* W7Co6 in R-3m, +1.2% biaxial strain in the (10-10) plane: PET-OMAD-S (machine-learned potential) mean atomic volume 13.1 Å3/atom
* CaFeOTe in P21/m, -1% biaxial strain in the (001) plane: r2SCAN mean atomic volume 20.2 Å3/atom
* tetragonal Sr$_4$Sb$_2$O in I4mm, tetragonal: SevenNet-l3i5 (machine-learned potential) mean atomic volume 31.2 Å3/atom
* Ag2ZnAsSeS3 in Cc: r2SCAN mean atomic volume 23.1 Å3/atom
* rhombohedral CdCN$_2$ in R$\bar{3}$m, rhombohedral: HSE06 mean atomic volume 13.4 Å3/atom; vs lab value: volume 13.10 Å³/atom (diffraction)
* PbSe in Pm-3m: rSCAN mean atomic volume 26.4 Å3/atom; vs lab value: PbSe (Fm-3m): volume 28.67 Å³/atom (298 K, diffraction)
* Ti2MnPt2CuGa2 in P-4m2: MACE-MPA-0 (machine-learned potential) mean atomic volume 14.5 Å3/atom
* SrBaHfVO6 in F-43m, no spin: PBEsol mean atomic volume 12.7 Å3/atom
* ZrTiSSe3 in Pm, +0.5% uniaxial strain along [001]: r2SCAN+rVV10 mean atomic volume 23.3 Å3/atom
* trigonal platinum tin sulfide PtSn$_4$S$_{10}$ in P$\bar{3}$m1, trigonal: rev-vdW-DF2 mean atomic volume 22.0 Å3/atom
* SrPdIn3Ga in Cm: PET-OMAD-S (machine-learned potential) mean atomic volume 22.8 Å3/atom
* orthorhombic Co$_2$PtSiO$_4$ in Fmm2, orthorhombic: HSE06 mean atomic volume 12.2 Å3/atom
* orthorhombic Sr$_2$ZnPSb in Cmc2$_1$, orthorhombic, under 4 GPa pressure: PET-MAD-S 1.6 (machine-learned potential) mean atomic volume 26.2 Å3/atom
* β-RbCrCl$_3$: HSE06 mean atomic volume 28.4 Å3/atom
* ThSi2-type BaGe$_2$: MACE-MPA-0 (machine-learned potential) mean atomic volume 28.9 Å3/atom; vs lab value: volume 27.76 Å³/atom (diffraction)
* CuAl2-type Ta$_2$Ni in I4/mcm, tetragonal: PBEsol mean atomic volume 15.2 Å3/atom; vs lab value: volume 15.55 Å³/atom (diffraction)
* tetragonal Rh$_2$CoSn intermetallic in I4/mmm, tetragonal: LDA mean atomic volume 13.9 Å3/atom
* trigonal Pt$_3$SSe$_5$ in P31m, trigonal, uniaxially strained by +1% along [11$\bar{2}$0]: CHGNet 0.3.0+D3(BJ) (machine-learned potential) (remark: doubtful: it relaxed to a cell whose proportions differ from the given one's by over 8%) mean atomic volume 18.9 Å3/atom
* C11b NbSi2 in I4/mmm: CHGNet 0.3.0 (machine-learned potential) mean atomic volume 14.9 Å3/atom; vs lab value: NbSi2 (P6222): volume 14.60 Å³/atom (diffraction)
* BeHg3Se3Te in Amm2: HSE06 mean atomic volume 27.5 Å3/atom
* monoclinic yttrium scandium indium nitride Y$_3$Sc$_3$In$_2$N$_8$ in P2/m, monoclinic: PET-OMAD-S+D3(BJ) (machine-learned potential) mean atomic volume 12.4 Å3/atom
* SrCuSF in P4/nmm, -2.4% uniaxial strain along [001]: r2SCAN mean atomic volume 16.7 Å3/atom; vs lab value: unstrained SrCuSF (P4/nmm): volume 16.94 Å³/atom (diffraction)
* monoclinic InB$_3$N$_4$ in Cm, monoclinic: r2SCAN mean atomic volume 8.7 Å3/atom
* orthorhombic CuAu$_5$In$_2$ intermetallic in Pmm2, orthorhombic, -2% (010) biaxial strain: MACE-MPA-0 (machine-learned potential) mean atomic volume 18.2 Å3/atom